DFT results

Calculations on Ca12Al14O33 (I-4) with PBEsol, harmonic, on the crystal relaxed again in that yield a highest vibrational frequency at Γ including longitudinal-transverse optical splitting of 912 1/cm.
Calculations on galena (lead monosulfide) (Fm-3m) with r2SCAN+D4 yield a lattice parameter a of 5.951 angstrom. Measurements on it find a = 5.93 Å (rock salt, 298 K).
With revPBE, we obtain for lithiophilite (lithium manganese(II) phosphate) a V/N of 11.4 Å^3/atom. In experiments on it, the volume is 10.81 Å³/atom (diffraction).
Calculations on rock-salt LaS (Fm-3m) with vdW-DF3-opt2 (remark: the same as its TO mode, since it is a metal in this method) yield a LO phonon frequency at Γ of 266 1/cm.
Calculations on FeB-type YPt with r2SCANh yield a ΔHf of -1.39 eV/atom. In experiments on it, the formation enthalpy is -208 kJ/mol (powder, direct synthesis calorimetry at 1473 K).
Calculations on BaLa2In2S7 (Pbam) with PBEsol yield a ΔHf of -1.59 eV/atom.
Calculations on hexagonal FeGe (P6/mmm) with revPBE+D3 yield a Fe spin moment of 1.44 μB. Experiment gives it an ordered moment of 1.67 μB (hexagonal, for Fe, 4.2 K).
With r²SCAN, we obtain for Bi2Mo3O12 (P21/c) a cohesive energy per atom of 5.15 eV/atom.
With B3LYP, we obtain for rock-salt indium(II) telluride a TO(Γ) frequency of 56.2 1/cm.
With PBE+D3, we obtain for skutterudite iridium triarsenide an orientation-averaged shear modulus G of 88.8 GPa, an isotropic modulus of elasticity E of 220 GPa, a ν_iso of 0.240, an elastic stiffness constant C11 of 271 GPa, an elastic stiffness constant C12 of 75.9 GPa and an elastic stiffness constant C13 of 75.9 GPa.
Calculations on BaFeSi4O10 (P4/ncc) with rVV10 yield a Fe spin moment of 3.30 μB.
With revPBE+D3, we obtain for elemental barium (Ba) (Im-3m) a longitudinal sound velocity of 2.10 km s⁻¹, a transverse elastic wave velocity of 1.27 km s⁻¹ and a θ_Debye of 102 K. Measurements on it find a longitudinal speed of sound of 2080 m/s (295 K), a transverse speed of sound of 1160 m/s (W type (bcc)) and a Debye temperature of 110 K (compiled low-temperature limit).